DFT results

| formula | symmetry | case | method | remark | result | expt. |
|---|---|---|---|---|---|---|
| rock-salt RbF | Fm-3m | - | PET-MAD-S 1.6+D3(BJ) (machine-learned potential) | - | atomic volume 22 Å³ per atom | volume = 22.43 Å³/atom (diffraction) |
| Ca2Al7GaO14 | P1 | - | PBE | - | average bond length from Al to its 4 closest atoms 1.782 Å | - |
| TiSnSSe3 | Cm | 2D slab, N = 3 layers | PBE+D3(BJ) | - | energy of cleavage 0.4 J/m2 | - |
| Nb2Se3S | - | sheet | rSCAN | - | work function φ 5.8 eV | - |
| Ga2TeSe | R3m | 2D slab, N = 2 layers | LDA | doubtful | VBM depth below vacuum 5.4 eV | - |
| MoSeTe | Cm | sheet, 1 layer | rev-vdW-DF2 | doubtful | electron affinity 3.7 eV | - |
| HfZrC2 | R-3m | - | PET-OMAD-S (machine-learned potential) | - | atomic volume 12 Å³ per atom | - |
| MnSeO4 | Cmcm | - | r²SCAN | - | maximum site-projected spin moment 4.556 μ_B | ordered moment = 4.76 μB (α, NiSO4 type, for Mn, 5 K, neutron diffraction) |
| Hg2Zn3S5 | R3m | - | PET-OMat-S (machine-learned potential) | - | E_f -0.5 eV atom⁻¹ | - |
| Ga4Al4P5As3 | Cm | tin substituting for phosphorus (site 2 of 5), 1 of 10 replaced | r2SCAN0 | doubtful | calculated widest DOS gap near the Fermi level EF 1.232 eV; net spin magnetisation per cell 0.000 μ_B; maximum site-projected spin moment 0.000 μ_B | - |
| RbKS3 | Cmc21 | (100) surface, 7.4 Å thick film | PBEsol | - | calculated direct band gap 1.656 eV | - |
| Ti2TaAl3 | Pmmm | (110) surface, 9.2 Å thick film | optB86b-vdW | doubtful: it includes the strain energy of another functional's geometry | specific surface energy 2.0 J/m2 | - |
| δ-MoN | P63mc | neutral molybdenum vacancy defect (site 2 of 2), 32-atom cell, Mo-rich growth conditions | PBE | - | formation energy 1.0 eV | - |
| β-MoGe2 | I4/mmm | tungsten substituting for molybdenum, 1 of 9 replaced | PBE | - | a-axis length 3.335 Å; lattice constant c 8.285 Å; avg. dopant–NN distance (10 neighbors) 2.733 Å; ΔV_atom/V_atom 0.057 % | - |
| Tl2InGaSe4 | I-42m | - | RPBE | - | harmonic average of the effective mass of holes over crystal directions 0.635 m_e | - |
| Ga2SeS | - | 2D slab | TPSS | - | electron affinity 3.9 eV | - |
| rock-salt VC | Fm-3m | P substituting for C, 1 in 16 | LDA | - | DOS near EF (about ±0.4 eV) 0.495 states/eV per atom | - |
| beta-Si3N4 | P63/m | (0001) surface, 7.3 Å thick film | PBE+D3(BJ) | - | specific surface energy 3.1 J/m2 | Si3N4 (phase not stated): mean surface energy = 1.8 J/m² (clean powder surface) |
| Sn7Si | P-43m | antimony substituting for silicon, 1 of 4 replaced | r2SCAN+D3(BJ) | - | substitution energy E_sub -0.1 eV | - |
| ZrN | P63/mmc | bismuth substituting for zirconium, 1 of 18 replaced | optB88-vdW | - | DOS near EF (about ±0.4 eV) 0.283 states/eV per atom | - |
| Ga2Al2P3As | R3m | (11-20) surface, 5.9 Å film | PBE | - | specific surface energy 0.8 J/m2 | - |
| Mg3ZnSO3 | Amm2 | - | BLYP+D3 | - | E_f -2.2 eV atom⁻¹ | - |
| Cu2FeSnS4 | Fmm2 | - | r²SCAN | - | maximum site-projected spin moment 3.251 μ_B | - |
| MgZnO2 | P3m1 | neutral oxygen vacancy defect (next to 1 Mg and 3 Zn), 36-atom supercell, referenced to the pure elements | PBEsol | - | formation energy 4.3 eV | - |